Simulation summary

Calculations on BaY2O4 [Fd-3m] with r2SCAN yield an E_f of -3.57 eV per atom.
With PBEsol, we obtain for a substitutional S impurity at the Br site in Tl5F3Br2 [#12] (25% S doping) a lattice parameter along the a axis of 13.76 Å, a unit cell dimension b of 4.289 Å, a c-axis length of 9.480 Å, an avg. dopant–NN distance (7 neighbors) of 3.112 Å and a ΔV_atom/V_atom of -8.490 %.
Calculations on the (010) surface of Hg3ZnS4 [Cm] (10.1 Å film) with SCAN+rVV10 yield a CBM depth below vacuum of 4.85 eV.
Calculations on the (001) facet of WRh2 [#141] (d_slab = 5.7 Å) with SG4 (remark: doubtful: it includes the strain energy of another functional's geometry) yield a surface formation energy of 3.76 J/m^2.
Calculations on Sc4TaN5 [#71] with r2SCAN yield a volume per atom of 11.1 Å³/atom.
Calculations on a substitutional As impurity at the O site in a sheet of OsTlOCl4 (1 in every 4 substituted) with r2SCAN+SOC yield an E_vac − E_F of 6.59 eV.
Calculations on a substitutional Pb impurity at the Nb site in 1T-niobium(IV) telluride (11.1% Pb doping) with MS-B86bl (remark: doubtful: the cells may differ in a second way, such as a distortion that only some of them made, so their differences needn't come from the stated change) yield a density of states within about 0.4 eV of the Fermi energy of 0.486 states/eV per atom.
In the lab, Sb2Se3 (orthorhombic, Pbnm setting, Pnma) shows an ionisation energy of 5.13 eV ((100) face, XPS valence band edge and secondary electron cut-off). With PBEsol, we obtain for the (010) facet of diantimony triselenide [#11] (d_slab = 8.0 Å) an E_vac − E_VBM of 5.03 eV.
Calculations on a neutral Ba vacancy in BaSr [P63/mmc] (36-atom cell, Ba-rich) with r2SCAN+SOC (remark: doubtful: it includes the strain energy of another functional's geometry) yield a formation energy of 1.07 eV.
With HSE06, we obtain for the (110) facet of Nb5V [#12] (d_slab = 12.2 Å) (remark: doubtful: it includes the strain energy of another functional's geometry) a surface formation energy of 2.44 J/m^2.
As measured, undoped Si3N4 (P31c) has an optical gap of 5.6 eV (powder, diffuse reflectance edge). Calculations on a substitutional In impurity at the Si site (site 2 of 2) in alpha-trisilicon tetranitride (1 in every 12 substituted) with r2SCAN+rVV10 yield a calculated largest gap near E_F of 4.299 eV and a calculated energy separation between the highest filled and lowest empty states of 0.000 eV.
Calculations on the (110) facet of Zr2NbIn [#123] (d_slab = 7.5 Å) with r2SCAN+D3(BJ) yield a density of states within about 0.2 eV of the Fermi energy of 1.105 states/eV per atom.
With PBEsol, we obtain for a substitutional Cl impurity at the Se site (site 1 of 2) in LaIr4Se8 [#166] (1 in every 16 substituted) a density of states within about 0.4 eV of the Fermi energy of 0.306 states/eV per atom.
Calculations on scandium sesquiselenide [#11] with LDA (remark: doubtful: it includes the strain energy of another functional's geometry) yield an E_f of -1.68 eV per atom.
Calculations on a neutral In vacancy (site 4 of 6) in In6AlP2As5 [#8] (42-site supercell, all Δμ = 0 relative to the elemental phases) with PET-OMat-S (machine-learned potential) yield a formation energy of 3.60 eV.
Calculations on a substitutional Si impurity at the Al site (site 2 of 2) in InAlO3 [#146] (1 in every 8 substituted) with PBEsol+U yield a calculated largest gap near E_F of 2.432 eV and a calculated energy separation between the highest filled and lowest empty states of 0.000 eV.
Calculations on Zr substituting for Nb in NbAu2 [I4/mmm] (1 in 9) with r2SCAN+D3(BJ)-ATM yield a substitution energy of -1.05 eV.
Calculations on Ti3AlC [#63] with LDA yield a density of states within about 0.4 eV of the Fermi energy of 0.718 states/eV per atom.
With HSE06, we obtain for a neutral native In interstitial in Cu4In3GaO8 [#10] (32-site supercell) a calculated largest gap near E_F of 0.497 eV and a calculated energy separation between the highest filled and lowest empty states of 0.000 eV.
Calculations on a neutral Ge vacancy (9-fold site) in Ca3Pt2Ge3 [#11] (32-site supercell, all Δμ = 0 relative to the elemental phases) with r2SCAN+SOC (remark: doubtful: it includes the strain energy of another functional's geometry) yield a formation energy of 1.94 eV.
With LDA, we obtain for the (11-20) surface of Ba2Zn2O2SeTe [P3m1] (10.5 Å film) an E_vac − E_VBM of 4.46 eV.
In the lab, LaNbO4 (monoclinic fergusonite, C2/c) shows a band gap of 4.35 eV (powder, UV-vis diffuse reflectance). Calculations on lanthanum orthoniobate [#88] with r2SCAN+rVV10 yield a calculated largest gap near E_F of 4.647 eV and a calculated energy separation between the highest filled and lowest empty states of 4.647 eV.
Calculations on a neutral Nb-on-W antisite defect (next to 4 Nb and 4 W) in NbW3 [#225] (supercell of 32 atoms, under tungsten-rich conditions) with HSE06 (remark: doubtful: it includes the strain energy of another functional's geometry) yield a formation energy of 0.20 eV.
Calculations on Sc3CAs [#63] with r2SCAN yield a lattice parameter along the a axis of 3.566 Å, a unit cell dimension b of 11.22 Å and a c-axis length of 8.657 Å.